Calculated properties

Task: estimate the HSE result for As₂K in C2/m.
Answer: calculated band gap 1.07 eV

Task: estimate the HSE result for the (101) surface of MoAl4 in I4/m (12.4 Å film).
Answer: calculated band gap 0.00 eV

Q: What does HSE03 give for Sc₂Zn₂Zr₃ in R3m?
A: The calculated band gap is 0.00 eV.

Task: estimate the ωB97X result for CdHgSe₄Zn₂ in Cm.
Answer: calculated band gap 5.28 eV

Task: estimate the HSE result for the (110) surface of ZnO2 in Pa-3 (3.4 Å film).
Answer: calculated band gap 3.50 eV
When ZnO2 (Pa-3) is measured, the band gap is 4.6 eV (nanostructure, optical absorption).

Q: What does HSE give for a (100) slab of CuLaNiSi₂ (~8 Å thick, indexed on the ordered crystal's axes, outermost Cu replaced by Zn)?
A: The calculated band gap is 0.00 eV.

Q: What does LDA give for a FeGaMnNi(110) slab in F4̄3m (4.0 Å thick layer)?
A: The calculated band gap is 0.00 eV.

Task: estimate the HISS result for the (010) surface of Sc2RuGeSi in C2/m (6.1 Å film).
Answer: calculated band gap 0.00 eV